Calculated properties

Q: What does rVV10 give for MgSnGe₄O₆ [Pmm2]?
A: The mean atomic volume is 16.1 Å^3/atom.

Task: estimate the GGA-PBE result for tetragonal Fe2B [I4/mcm].
Answer: mean atomic volume 9.0 Å^3/atom
In the lab, it shows a volume of 9.24 Å³/atom (diffraction).

Task: estimate the GGA-PBE result for Ga₂NAs [P3m1].
Answer: mean atomic volume 17.4 Å^3/atom

Q: What does SCAN give for CuAu-ordered Ga₂AsP [P4̄m2]?
A: The mean atomic volume is 21.4 Å^3/atom.

Task: estimate the PET-OMAD-S (machine-learned potential) result for ZrTa₆ [R3̄].
Answer: mean atomic volume 18.1 Å^3/atom

Q: What does GGA-PBE give for IrPt₂ [Immm]?
A: The mean atomic volume is 15.2 Å^3/atom.

Q: What does PET-MAD-S 1.6 (machine-learned potential) give for Pd2GeSi [P4/mmm]?
A: The mean atomic volume is 15.2 Å^3/atom.

Task: estimate the WC result for GaAlNP [Pmn2₁].
Answer: mean atomic volume 15.4 Å^3/atom

Q: What does PET-OMat-S+D3(BJ) (machine-learned potential) give for MgCdHgZnTe₄ [C2]?
A: The mean atomic volume is 32.6 Å^3/atom.

Task: estimate the revPBE result for Li3InCo2O6 [C2/m].
Answer: mean atomic volume 9.6 Å^3/atom

Q: What does DFT-LDA give for Sc₂AgAl [Fm3̄m]?
A: The mean atomic volume is 18.8 Å^3/atom.

Task: estimate the MEAM (force field) result for PtCu₃ [Pm3̄m].
Answer: mean atomic volume 12.7 Å^3/atom